{"compound": "MgIn2", "space_group": "R32, no. 155", "method": "HSE", "calculated energy gap [eV]": 0.00}
{"compound": "K6Ag2IBr3", "space_group": "C2", "method": "HSE", "calculated energy gap [eV]": 2.37}
{"compound": "Ga4TeS3", "space_group": "P3m1, no. 156", "method": "optB88-vdW", "remark": "doubtful: the gap is so narrow that the bands may be crossed or inverted", "calculated energy gap [eV]": 0.05}
{"compound": "NiPbO3", "space_group": "R-3, no. 148", "method": "HSEsol", "calculated energy gap [eV]": 1.79}
{"compound": "Al3GaAsSb3", "space_group": "Pmm2, no. 25", "method": "HSE", "calculated energy gap [eV]": 1.20}
{"compound": "RbCsAg4P2", "space_group": "I-4m2, no. 119", "method": "HSE", "calculated energy gap [eV]": 1.57}
{"compound": "In2PBi", "space_group": "I-42d, no. 122", "method": "HISS", "remark": "doubtful: the k-mesh, or the interpolation on it, may be too coarse", "calculated energy gap [eV]": 0.21}
{"compound": "Y2FeZnC", "space_group": "P4/mmm", "method": "DFT-LDA", "calculated energy gap [eV]": 0.00}
{"compound": "rhombohedral LaAlO3", "system": "+1.5% shear strain between [1-100] and [11-20]", "method": "r2SCAN0", "calculated energy gap [eV]": 6.20, "lab value": "unstrained LaAlO3 (R-3c): band gap 5.6 eV (single crystal, optical measurement)"}
{"compound": "Ti3Ga", "space_group": "P6_3/mmc, no. 194", "system": "on the lattice of Ti3Sn", "method": "PBEsol+SOC", "calculated energy gap [eV]": 0.00}
{"compound": "CsRb3Tl2Ag2Te4", "space_group": "Pm, no. 6", "system": "on the lattice of CsRb3Tl2In2Te4", "method": "DFT-LDA", "calculated energy gap [eV]": 1.02}
{"compound": "Ba3Zn2Sb4", "space_group": "C2/m, no. 12", "method": "HSE", "calculated energy gap [eV]": 0.00}